We ran GGA-PBEsol on CuPt [P6<sub>3</sub>/mmc] and found that its ρ<sub>ph</sub>(300 K) along the most conductive axis is 3.23 μΩ·cm, its electrical resistivity anisotropy ratio (max/min) is 2.06, its phonon-limited electrical resistivity at 77 K from the Ziman formula is 0.65 μΩ·cm, its phonon-limited temperature coefficient of resistivity α (300 K) is 0.36 % per K, its Drude relaxation time at 300 K is 27.2 fs and its plasma frequency (PBEsol) is 6.79 eV.
We ran GGA-PBEsol on ZrLuSb [P4/nmm] and found that its ρ<sub>ph</sub>(300 K) along the most conductive axis is 33.95 μΩ·cm, its electrical resistivity anisotropy ratio (max/min) is 3.06 and its electrical resistivity of a square nanowire 8 nm wide at 300 K is 47.3 μΩ·cm.
When fluorite-type lanthanum dihydride is calculated with GGA-PBEsol, the ρ<sub>ph</sub>(300 K) along the most conductive axis is 15.92 μΩ·cm, the electrical resistivity anisotropy ratio (max/min) is 1.00, the phonon-limited electrical resistivity at 77 K from the Ziman formula is 2.79 μΩ·cm, the phonon-limited temperature coefficient of resistivity α (300 K) is 0.39 % per K, the Drude relaxation time at 300 K is 19.8 fs and the plasma frequency (PBEsol) is 3.94 eV. Measurements on LaH2 (Fm-3m) find a plasma energy of 3.88 eV (film, ellipsometry).
We ran GGA-PBEsol on Ga<sub>3</sub>Zr [Pm-3m] and found that its ρ<sub>ph</sub>(300 K) along the most conductive axis is 12.45 μΩ·cm, its electrical resistivity anisotropy ratio (max/min) is 1.00, its phonon-limited electrical resistivity at 77 K from the Ziman formula is 2.18 μΩ·cm, its phonon-limited temperature coefficient of resistivity α (300 K) is 0.35 % per K, its Drude relaxation time at 300 K is 6.8 fs and its plasma frequency (PBEsol) is 7.61 eV.
When AuPtTh [I4/mmm] is calculated with GGA-PBEsol, the ρ<sub>ph</sub>(300 K) along the most conductive axis is 13.84 μΩ·cm, the electrical resistivity anisotropy ratio (max/min) is 1.72, the phonon-limited electrical resistivity at 77 K from the Ziman formula is 3.57 μΩ·cm, the phonon-limited temperature coefficient of resistivity α (300 K) is 0.34 % per K, the Drude relaxation time at 300 K is 14.3 fs and the plasma frequency (PBEsol) is 4.62 eV.
We ran GGA-PBEsol on TaSiAs [P4/nmm] and found that its ρ<sub>ph</sub>(300 K) along the most conductive axis is 34.33 μΩ·cm, its electrical resistivity anisotropy ratio (max/min) is 1.16, its phonon-limited electrical resistivity at 77 K from the Ziman formula is 5.20 μΩ·cm, its phonon-limited temperature coefficient of resistivity α (300 K) is 0.38 % per K, its Drude relaxation time at 300 K is 17.7 fs and its plasma frequency (PBEsol) is 2.71 eV.
When OsLu<sub>2</sub> [I4/mmm] is calculated with GGA-PBEsol, the ρ<sub>ph</sub>(300 K) along the most conductive axis is 6.45 μΩ·cm and the electrical resistivity anisotropy ratio (max/min) is 2.06.
When antifluorite dirhodium phosphide is calculated with GGA-PBEsol, the ρ<sub>ph</sub>(300 K) along the most conductive axis is 3.88 μΩ·cm, the electrical resistivity anisotropy ratio (max/min) is 1.00, the phonon-limited electrical resistivity at 77 K from the Ziman formula is 0.50 μΩ·cm, the phonon-limited temperature coefficient of resistivity α (300 K) is 0.383 % per K, the Drude relaxation time at 300 K is 27.2 fs and the plasma frequency (PBEsol) is 6.81 eV.